| compound | symmetry | experiment | functional | volume [Å³ per atom] |
|---|---|---|---|---|
| BeIn2GeN4 | I-42m | - | r2SCAN meta-GGA | 12.2 |
| L12 DyAl3 | - | - | SevenNet-l3i5 (machine-learned potential) | 19.3 |
| Sr2MgPt2Sn3 | Cm | - | PET-OMat-S (machine-learned potential) | 25.1 |
| TiNb2Co4Ge4 | Imm2 | - | DFT (PBEsol) | 13.5 |
| NiCu2Al | I4/mmm | - | PET-OMAD-S (machine-learned potential) | 11.6 |
| Al2GaB3N6 | P31m | - | LAK | 8.5 |
| Ni7Al3 | C2/m | - | DFT (PBEsol) | 11.1 |
| Hf3ZrRh2 | P4/mmm | - | DFT (PBEsol) | 18.4 |
| In2AlGa5Sb2As6 | Fmm2 | - | HSE06 hybrid DFT | 25.8 |
| Nb4Mo3WB4 | Cm | - | r2SCAN meta-GGA | 12.9 |
| Hf2TiNi | P4/mmm | - | r2SCAN meta-GGA | 17.5 |
| Zr4Ta3Nb4VN4 | I4mm | - | DFT (PBEsol) | 14.7 |
| CdAuIn | F-43m | - | PET-OMat-S (machine-learned potential) | 24.1 |
| Ge2Si5 | C2/m | - | HSE06 hybrid DFT | 20.8 |
| Hf2RuZn | P4/mmm | - | DFT (PBEsol) | 17.0 |
| Ru3PtNi2 | Pmma | - | DFT (PBEsol) | 12.7 |
| Mg2Cr2O7 | C2/m | - | DFT (PBEsol) | 11.7 |
| D022 TaAl3 | - | volume 15.75 Å³/atom (293 K, diffraction) | EAM (force field) | 16.8 |
| V2CuNi5 | Cmmm | - | SevenNet-l3i5 (machine-learned potential) | 11.2 |
| AgInHfS3 | Cmcm | - | DFT (PBEsol) | 22.4 |
| Sc2Pt5Zn | Pbam | - | MACE-MPA-0 (machine-learned potential) | 16.0 |
| SiTe | C2 | - | r²SCAN+D3(BJ) | 30.8 |
| Sr2Cu2Zn | C2/m | - | r2SCAN meta-GGA | 24.7 |
| RbCo3O6 | C2/m | - | r2SCAN meta-GGA | 13.5 |
| Co3NiMn4 | Im-3m | - | DFT (PBEsol) | 11.3 |
| Ba2AuP | R3m | - | r2SCAN meta-GGA | 36.9 |
| Sr2FeCoN4 | Cmc21 | - | r2SCAN meta-GGA | 13.9 |
| La2Pt2In | P4/mbm | - | PET-OMAD-S (machine-learned potential) | 24.1 |
| GaSiP | Cm | - | HSE06 hybrid DFT | 20.3 |
| YCo2Ir3 | Cmmm | - | MACE-MPA-0 (machine-learned potential) | 16.0 |
| V2MoFe | Pmma | - | DFT (PBEsol) | 12.7 |
| Sr5CaSeTe5 | Cm | - | r2SCAN meta-GGA | 35.8 |